Pb₂ZrTiO₆ in P4mm was studied in r2SCAN, where its ΔHf equals -2.63 eV atom⁻¹. A 2D sheet of InGaSeTe was studied in PBE, where its calculated minimum direct band gap equals 0.454 eV. ZrNbCN in P4/mmm was studied in PBEsol, where its DOS near EF (about ±0.2 eV) equals 0.358 states/eV per atom and its average Fermi velocity equals 7.888 10⁵ m/s. Pb3ZrTi2O9 in P4/mmm was studied in r2SCAN, where its volume equals 13.0 Å³/atom. In₂VCS in P6̄m2 was studied in r2SCAN, where its DOS near EF (about ±0.2 eV) equals 0.367 states/eV per atom, its DOS spin polarization near EF equals 50.11 % and its max. atomic spin moment ms equals 1.237 μ_B. Within PBEsol, MgZn₃O₄ in P3m1 (-1.2% biaxial strain in the (0001) plane) is found to have a harmonic mean of the directional hole effective masses of 0.628 m_0, a strain energy of 2.420 meV atom⁻¹ and an average in-plane normal stress (+ tensile, − compressive) of -2.594 GPa. ZnGeO2 in P4mm (on the lattice of SnGeO2) was studied in PBE0@PBE, where its calculated minimum direct band gap equals 3.611 eV. In experiments on unstrained RbCl (Fm-3m), the band gap is 8.5 eV. Within HSE06, B2 RbCl (+3% biaxial strain in the (111) plane) is found to have a calculated minimum direct band gap of 6.023 eV. Within PET-OMat-S (machine-learned potential), WNi₂Al in Fm3̄m (remark: without LO-TO splitting) is found to have a maximum zone-center phonon frequency (no LO-TO splitting) of 296 1/cm. Mg₁₀GeBi in C2 (+1.6% biaxial strain in the (001) plane) was studied in MACE-MPA-0 (machine-learned potential), where its strain energy equals 1.747 meV atom⁻¹ and its average in-plane normal stress (+ tensile, − compressive) equals 0.757 GPa. Mg₃Zn₃S₅Se in P3m1 (-2.25% uniaxial strain along [11-20]) was studied in LDA, where its electron effective mass m* equals 0.19 m_0. Ta₃SbSe₁₀ in Pm was studied in PBE, where its volumetric mass density equals 5.451 g/cm^3, its average nearest-neighbour interatomic distance equals 2.508 Å, its cell parameter a equals 6.568 Å, its cell parameter along the b axis equals 4.086 Å, its cell length c equals 16.62 Å and its β angle of the conventional unit cell equals 96.80 degrees.